formula  space group  theory  result  observed
Li3VS4  I-42m, #121  r2SCAN  crystal density 2.12 g cm⁻³; atomization energy per atom 3.82 eV/atom  -
RaBaFeWO6  Cccm  r2SCAN+U  crystal density 8.32 g cm⁻³  -
YZn3N3  P6_3/m, #176  HSE06  volume 14.0 Å^3/atom  -
RbNdTe2  R-3m, #166  PBE  volume 40.2 Å^3/atom  volume = 38.70 Å³/atom (diffraction)
WFeB  P-62m, #189  r2SCAN  maximum magnetic moment on an individual atom 1.81 μ_B; μ_0M_s 0.00 T; abs((N_↑ − N_↓)/(N_↑ + N_↓)) at EF 0.0 %; magnetic energy difference ΔE = E_other − EFM (lowest-energy other order) -40 meV per magnetic atom  WFeB (Pnma): ordered moment = 0.8 μB (for Fe, 8 K, neutron powder diffraction)
EuNi5  P6/mmm, #191  r2SCAN  crystal density 9.02 g cm⁻³  density = 8.96 g/cm³ (CaCu5 type, X-ray density from lattice constants)
vanadium monoantimonide  Cmcm, #63  PBEsol  crystal density 7.23 g cm⁻³; N(EF) 0.41 per eV per atom  -
ThPt5Sn  R-3m, #166  PBEsol  volume 18.2 Å^3/atom  -
KBaSb  Pnma  r2SCAN  crystal density 4.01 g cm⁻³; atomization energy per atom 2.79 eV/atom  -
NaAg2SbS4  I222, #23  HSE06  calculated band gap 0.87 eV  -
K2Mn5Cl12  P2/m  r2SCAN+U+rVV10  calculated band gap 4.11 eV  -
Fe8N7  R-3m, #166  r2SCAN  ΔEf 0.00 eV/atom  -
RbNaFeO3  Cmcm, #63  HSE06  Eg (HSE06) 1.69 eV  -
Li2Ag2Sn  R-3m, #166  r2SCAN  ΔEf -0.26 eV/atom  -
calcium zirconium borate  R-3, #148  r2SCAN  crystal density 3.64 g cm⁻³; energy above the lowest-energy combination of other phases 9 meV atom⁻¹; atomization energy per atom 6.89 eV/atom  -
orthorhombic calcium hafnium oxide  -  r2SCANh  calculated band gap 5.94 eV  -